Calculated properties

According to DFT-HSE06, Sr4ZnCdBi4 (Cm, no. 8) has an average volume per atom of 35.0 A^3/atom.

At the vdW-DF-cx level, PtNiS4 (P2/m) (remark: doubtful: it relaxed to a cell whose proportions differ from the given one's by over 8%) shows a formation energy of -0.44 eV atom⁻¹.

According to DFT-r2SCAN, CsGaSe2 (C2/c, no. 15) has a lattice parameter along the a axis of 7.758 Å, a b-axis lattice constant of 12.69 Å, a cell length c of 6.196 Å, a density of 4.279 g/cm^3, a mean nearest-neighbor separation of 2.768 Å and a lattice angle β of the conventional cell of 113.5 degrees. In the lab, it shows a = 7.646, b = 12.534, c = 6.163 Å (single crystal, 123 K, single-crystal X-ray diffraction, on the paper's own axes).

At the PET-OMat-S (machine-learned potential) level, SrLaCu2As2 (P-3m1, no. 164) shows a Voigt–Reuss–Hill shear modulus of 45.41 GPa, a Hill-averaged Young's modulus of 111.6 GPa, a c11 of 146.1 GPa, a c12 of 39.50 GPa, a c13 of 38.83 GPa and a c33 of 100.9 GPa.

According to DFT-r2SCAN, Pd3Si2 (R-3m, no. 166) has a DOS within ~0.2 eV of EF of 0.426 states/eV per atom.

According to MACE-MPA-0 (machine-learned potential), Ga4Al3Sb4As3 (R3m) has an average volume per atom of 27.0 A^3/atom.

At the MACE-MPA-0 (machine-learned potential) level, Y3Pt2Zn (P4/mmm, no. 123) shows a c44 of 35.48 GPa, a Poisson's ratio (Voigt–Reuss–Hill average) of 0.318, a longitudinal sound speed in the polycrystalline material of 3.726 km/s, a transverse sound velocity vt of the polycrystalline aggregate of 1.923 km/s and a Debye temperature from elastic constants of 229.4 K.

At the vdW-DF-cx level, hexagonal Ni3Sn shows a DOS within ~0.2 eV of EF of 0.579 states/eV per atom.

According to DFT-r2SCAN, MgCd5S6 (Cm) has a lattice parameter along the a axis of 7.152 Å, a b-axis lattice constant of 12.39 Å, a cell length c of 7.153 Å, a density of 4.327 g/cm^3, a mean nearest-neighbor separation of 2.505 Å and a lattice angle β of the conventional cell of 109.5 degrees.

At the DFT-HSE06 level, MgPdGa (I4mm) shows a DOS within ~0.2 eV of EF of 0.243 states/eV per atom and a Fermi velocity averaged over the Fermi surface of 9.991 10⁵ m/s.

At the LAK level, WMoSi2 (P4mm, no. 99) shows an average volume per atom of 14.3 A^3/atom.

At the DFT-PBEsol level, TaHfW3 (I4mm, no. 107) (on the lattice of TaNbW3) shows a ρ(300 K) of 8.6 uOhm cm.

According to DFT-HSE06, Sc3Zr (Pmm2, no. 25) has a calculated band gap of 0.00 eV.

According to DFT (LDA), Sn2SiGe2 (Imm2, no. 44) (remark: doubtful: it includes the strain energy of another functional's geometry) has an energy relative to the composition-weighted average of Sn2Si3 and Sn2Ge3 in their Imm2 forms of 1.411 meV per atom.

According to QSGW, LiYS2 (I-42d, no. 122) has a calculated band gap of 5.19 eV.

According to M06-SX, W2Se3Te (P3m1, no. 156) (+3% biaxial strain in the (0001) plane) has a calculated band gap of 0.79 eV.

According to DFT-HSE06, CoPd5 (P-62m, no. 189) (+2.25% biaxial strain in the (10-10) plane) (remark: doubtful: the cells may be in different spin or electronic states, so their differences needn't come from the stated change) has a DOS within ~0.2 eV of EF of 0.520 states/eV per atom, a spin polarisation near the Fermi level of -57.90 %, a maximum site-projected spin moment of 2.696 Bohr magnetons, an E_strain of -54.41 meV per atom and a mean in-plane stress (negative in compression) of 4.873 GPa.

At the CHGNet 0.3.0 (machine-learned potential) level, TiGaSi (Cmcm) (+0.8% uniaxial strain along [010]) shows a frequency of the lowest Γ-point optical mode (negative values denote imaginary frequencies) of 69.93 cm⁻¹.

At the MS-PBEl level, YMoO3 (Pnma, no. 62) (+2.4% uniaxial strain along [001]) (remark: not the ground state) shows a maximum site-projected spin moment of 2.440 Bohr magnetons.

At the DFT-PBEsol level, Sc4InAlN6 (C2/m, no. 12) shows a frequency of the lowest Γ-point optical mode (negative values denote imaginary frequencies) of 145.9 cm⁻¹, a one-third of the trace of the high-frequency dielectric tensor of 9.197, a Tr(κL)/3 at 300 K of 8.603 W/m·K, a direction-averaged lattice contribution to the thermal conductivity at 300 K with every element isotopically pure of 8.607 W/m·K and a directionally averaged long-wavelength refractive index of 3.033.

According to PET-OMAD-S (machine-learned potential), In2TeS (Pmn2_1, no. 31) (+1.2% uniaxial strain along [001]) has an E_strain of 0.812 meV per atom and a σ_uniaxial (tensile > 0) of 0.821 GPa.

At the DFT-PBEsol level, Ca2TeO (P4/mmm) (remark: doubtful: the cell and its end members may not have kept one structure) shows an energy relative to the composition-weighted average of CaO and CaTe in their Fm-3m forms of 685.6 meV per atom.

At the DFT-r2SCAN level, Y2InGaN4 (Amm2, no. 38) shows an average volume per atom of 15.8 A^3/atom.

According to DFT-PBEsol, In3Ga2P2Sb3 (C2, no. 5) (-1.6% biaxial strain in the (010) plane) (remark: doubtful: the gap is so narrow that the bands may be crossed or inverted) has a calculated lowest direct bandgap of 0.145 eV.